Simulation summary

We ran r2SCAN on monoclinic Ir1 Ni3 Si4 in Pm, #6 (+1.5% biaxial (010) strain at constant perpendicular cell length) and found that its average distance from each atom to its closest neighbor is 2.324 Å, its shortest Si nearest-neighbour distance is 2.290 Å and its maximum first-shell Si–neighbour separation r_max is 2.712 Å.

We ran HSE06@PBE on monoclinic Al1 Ga1 S3 in Cm, #8 (in the unit cell of GaAlSe₃) and found that its computed Eg (direct) is 1.240 eV.

When tetragonal ordered Ba₀.₅Sr₀.₅NbO₃ in P4/mmm, #123 (under 10 GPa pressure) is calculated with WC, the density of states within about 0.2 eV of the Fermi energy is 0.241 states/eV per atom.

We ran SevenNet-l3i5 (machine-learned potential) on Ni2AgCuSn4 in P2/m (remark: without LO-TO splitting) and found that its highest phonon wavenumber at q = 0 (without LO–TO splitting) is 241 cm⁻¹.

When trigonal ordered Mg₀.₂₅Cd₀.₇₅S₀.₅Se₀.₅ in P3m1, #156 is calculated with PET-OMAD-S (machine-learned potential), the lowest zone-center optical phonon frequency (negative if imaginary) is 28.80 cm⁻¹.

We ran GFN1-xTB (tight binding) on GaP in F-43m (on the lattice of InP) and found that its bulk modulus is 30 GPa. Experiment gives unstrained GaP (zincblende, F-43m) a bulk modulus of 88.7 GPa.

When rhombohedral F4 Na1 Sc1 in R3̄m, #166 (+0.8% uniaxial deformation along [0001]) is calculated with PBEsol (remark: doubtful), the hole eff. mass (directional harmonic avg.) is 2.634 m₀.

When In4Al2As5Sb in P1 is calculated with HSE06, the computed Eg (direct) is 0.519 eV.

When orthorhombic Co3 La2 in Cmce, #64 (+1% uniaxial deformation along [100]) is calculated with PBE, the density of states within about 0.2 eV of the Fermi energy is 0.960 states/eV per atom, the near-EF spin polarization is -25.90 %, the highest spin moment of any atom is 0.868 Bohr magnetons, the E_strain is 0.278 meV atom⁻¹ and the applied uniaxial stress (σ > 0 for tension) is 0.487 GPa. Experiment gives unstrained Co3 La2 (Cmce) an ordered moment of 0.35 μB (powder, for Co, neutron diffraction).

When trigonal As3 Ga5 In1 P3 in P3m1, #156 (under 4.5 GPa pressure) is calculated with r2SCAN, the average volume per atom is 21.4 Å³ per atom.

We ran rVV10 on a free-standing 2D crystal of Bi1 Sb1 Se1 Te2 and found that its electron band mass is 0.09 m₀.

We ran PBE on HfO2 in P42/nmc (at 7.5 GPa) and found that its lowest zone-center optical phonon frequency (negative if imaginary) is 104.3 cm⁻¹ and its average high-frequency dielectric constant is 5.061. Experimentally, HfO2 (phase not stated) at ambient pressure has an electronic permittivity of 4 (refractive index squared).

We ran r2SCAN on rhombohedral Ga2 In1 O6 Sc1 in R3, #146 (biaxial ε∥ = -3%, (0001) plane) and found that its E_strain is 26.46 meV atom⁻¹ and its mean in-plane stress (negative in compression) is -13.29 GPa.

When tetragonal C2 Cr1 Mo1 in P4/mmm, #123 is calculated with revPBE, the density of states within about 0.2 eV of the Fermi energy is 0.472 states/eV per atom, the average electron speed at the Fermi level is 3.897 10⁵ m/s, the near-EF spin polarization is 4.92 %, the G_VRH is 155.8 GPa, the Hill-averaged Young's modulus is 395.4 GPa and the elastic modulus C11 is 503.5 GPa.

When Pd2SeS3 in Pc (+0.8% biaxial strain in the (001) plane) is calculated with PBE, the computed band gap is 0.00 eV.

We ran r2SCAN on In4Ga2As3Sb3 in C2 (+2.4% uniaxial strain along [001]) and found that its average volume per atom is 29.8 Å³ per atom.